DFT (r2SCAN) gives the point defect Te_Sb (next to 3 Al and 1 In) in InGaAl2Sb4 in No. 8 (6.25% Te doping) a theoretical max. energy gap near E_F of 0.716 eV and a theoretical gap between the highest occupied and lowest unoccupied levels of 0.000 eV.
hybrid DFT (HSE06) predicts that the point defect H_i (q = 0) in GeBi2Sb2S7 in No. 156 (supercell of 36 atoms) has a theoretical max. energy gap near E_F of 0.693 eV and a theoretical gap between the highest occupied and lowest unoccupied levels of 0.000 eV.
hybrid DFT (HSE06) predicts that the point defect Zn_Mn in MnAlO3 in No. 2 (1/6 substitution) (remark: doubtful) has a theoretical max. energy gap near E_F of 1.954 eV.
rSCAN predicts that HfZrGe2O8 in I-4 has a theoretical max. energy gap near E_F of 4.500 eV and a theoretical gap between the highest occupied and lowest unoccupied levels of 4.500 eV.
PBE0 predicts that the point defect In_Na (q = 0) in NaSrIn3P4 in No. 215 (supercell of 36 atoms) has a theoretical max. energy gap near E_F of 0.751 eV and a theoretical gap between the highest occupied and lowest unoccupied levels of 0.000 eV.
DFT (LDA) gives the point defect Bi_Sn in a sheet of tin diselenide (25% Bi doping) a theoretical max. energy gap near E_F of 0.232 eV and a theoretical gap between the highest occupied and lowest unoccupied levels of 0.000 eV.
DFT (r2SCAN) gives Fe substituting for Ti (site 1 of 2) in Ba2SrTi3O9 in Pm (1 in 6) a theoretical max. energy gap near E_F of 0.581 eV and a theoretical gap between the highest occupied and lowest unoccupied levels of 0.581 eV.
DFT (LDA) predicts that B substituting for C (site 5 of 6) in SnSi5C6 in Cm (5.56% B) has a theoretical max. energy gap near E_F of 1.760 eV and a theoretical gap between the highest occupied and lowest unoccupied levels of 0.000 eV.
As measured, undoped Pb2ScNbO6 (alloy, Pm-3m) has a band gap of 3.2 eV (optical absorption edge). hybrid DFT (HSE06) gives a neutral O vacancy (next to 1 Nb) in Pb2ScNbO6 in Amm2 (30-atom cell) a theoretical max. energy gap near E_F of 1.946 eV and a theoretical gap between the highest occupied and lowest unoccupied levels of 0.656 eV.
DFT (LDA) gives a neutral Ge-on-Si antisite (site 2 of 4) in GeSi2N4 in Pm (28-atom cell) a theoretical max. energy gap near E_F of 3.628 eV and a theoretical gap between the highest occupied and lowest unoccupied levels of 3.628 eV.
As measured, unstrained CsBr (CsCl type, Pm-3m) has a band gap of 7.3 eV (mostly low-temperature values). hybrid DFT (HSE06) gives cesium bromide in No. 139 ((001) biaxial strain, ε_∥ = -1.5%) a theoretical max. energy gap near E_F of 5.458 eV and a theoretical gap between the highest occupied and lowest unoccupied levels of 5.458 eV.
PBE0@PBE predicts that the point defect Al_Ga (q = 0) (site 1 of 5) in Ga5AlN6 in No. 8 (supercell of 24 atoms) has a theoretical max. energy gap near E_F of 4.184 eV and a theoretical gap between the highest occupied and lowest unoccupied levels of 4.184 eV.
LAK gives Li2PtH4 in No. 139 a theoretical max. energy gap near E_F of 2.412 eV and a theoretical gap between the highest occupied and lowest unoccupied levels of 2.412 eV.
HSE06@PBE predicts that the point defect V_S (q = 0) (site 1 of 6) in a sheet of arsenic trisulfide (supercell of 20 atoms) has a theoretical max. energy gap near E_F of 2.943 eV and a theoretical gap between the highest occupied and lowest unoccupied levels of 2.943 eV.
DFT (LDA) predicts that the point defect Sn_Bi (q = 0) in SnBiSbSe4 in No. 160 (supercell of 28 atoms) has a theoretical max. energy gap near E_F of 0.258 eV and a theoretical gap between the highest occupied and lowest unoccupied levels of 0.000 eV.
DFT (PBE) gives Mg2SnSiN4 in C2 a theoretical max. energy gap near E_F of 2.400 eV and a theoretical gap between the highest occupied and lowest unoccupied levels of 2.400 eV.
In the lab, undoped KCl (rock-salt, Fm-3m) shows a band gap of 8.5 eV (approximate). hybrid DFT (HSE06) gives the point defect S_Cl in potassium chloride (1/16 substitution) a theoretical max. energy gap near E_F of 3.163 eV, a theoretical gap between the highest occupied and lowest unoccupied levels of 1.921 eV, a total magnetic moment per cell of 1 Bohr magnetons and a max. atomic spin moment m_s of 0.790 Bohr magnetons.
DFT (LDA) predicts that HfTi2SiO8 in No. 6 has a theoretical max. energy gap near E_F of 1.704 eV and a theoretical gap between the highest occupied and lowest unoccupied levels of 1.704 eV.
PBE0 gives Mg4ZnO5 in No. 12 a theoretical max. energy gap near E_F of 6.091 eV and a theoretical gap between the highest occupied and lowest unoccupied levels of 6.091 eV.
PBE0@PBE predicts that a neutral Se vacancy (next to 3 Sb) in BiSb3Se3Te3 in Cm (30-atom cell) has a theoretical max. energy gap near E_F of 0.968 eV and a theoretical gap between the highest occupied and lowest unoccupied levels of 0.968 eV.
HSE03 predicts that Sn3Ge2SiN8 in No. 12 has a theoretical max. energy gap near E_F of 2.087 eV and a theoretical gap between the highest occupied and lowest unoccupied levels of 2.087 eV.
MS2 gives the point defect La_Ba in Ba2H3NO6 in No. 189 (1/4 substitution) a theoretical max. energy gap near E_F of 3.180 eV and a theoretical gap between the highest occupied and lowest unoccupied levels of 0.000 eV.
DFT (r2SCAN) predicts that the point defect V_Pb (q = 0) (next to 6 Te) in Pb3MgSe2Te2 in No. 166 (supercell of 32 atoms) has a theoretical max. energy gap near E_F of 0.830 eV and a theoretical gap between the highest occupied and lowest unoccupied levels of 0.000 eV.
In the lab, GaAs (F-43m) shows a band gap of 1.43 eV (zincblende). HSE06@PBE predicts that gallium arsenide has a theoretical max. energy gap near E_F of 0.846 eV and a theoretical gap between the highest occupied and lowest unoccupied levels of 0.846 eV.
LAK gives Al5P4As in No. 160 a theoretical max. energy gap near E_F of 1.999 eV and a theoretical gap between the highest occupied and lowest unoccupied levels of 1.999 eV.
DFT (r2SCAN) gives a neutral In vacancy in Sc2InAlO6 in R3 (40-atom cell) a theoretical max. energy gap near E_F of 3.679 eV and a theoretical gap between the highest occupied and lowest unoccupied levels of 0.812 eV.
In the lab, undoped CsCl (CsCl type, Pm-3m) shows a band gap of 8.3 eV (mostly low-temperature values). hybrid DFT (HSE06) gives the point defect Te_Cl in rock-salt cesium chloride (1/16 substitution) a theoretical max. energy gap near E_F of 3.033 eV, a theoretical gap between the highest occupied and lowest unoccupied levels of 1.206 eV, a total magnetic moment per cell of 1 Bohr magnetons and a max. atomic spin moment m_s of 0.468 Bohr magnetons.
HSE06@PBE predicts that the point defect V_Si (q = 0) (site 5 of 7) in SnSi7C8 in No. 8 (supercell of 32 atoms) has a theoretical max. energy gap near E_F of 0.932 eV and a theoretical gap between the highest occupied and lowest unoccupied levels of 0.616 eV.
When undoped BN (phase not stated) is measured, the band gap is 6.4 eV (300 K, indirect). GFN1-xTB (tight binding) gives the point defect Li_i (q = 0) in boron nitride in No. 42 (supercell of 24 atoms) a theoretical max. energy gap near E_F of 3.794 eV and a theoretical gap between the highest occupied and lowest unoccupied levels of 0.000 eV.
DFT (PBE) gives the point defect In_Sn in a sheet of ZrSn2S6 (1/6 substitution) a theoretical max. energy gap near E_F of 1.008 eV and a theoretical gap between the highest occupied and lowest unoccupied levels of 0.000 eV.
In the lab, Al2O3 (R-3c) shows a band gap of 9.0 eV (α (corundum), approximate value). HSE06+D3(BJ) gives alpha-alumina a theoretical max. energy gap near E_F of 7.686 eV and a theoretical gap between the highest occupied and lowest unoccupied levels of 7.686 eV.
DFT (PBE) predicts that the point defect V_O (q = 0) in a sheet of hafnium oxide (supercell of 36 atoms) has a theoretical max. energy gap near E_F of 3.172 eV and a theoretical gap between the highest occupied and lowest unoccupied levels of 1.266 eV.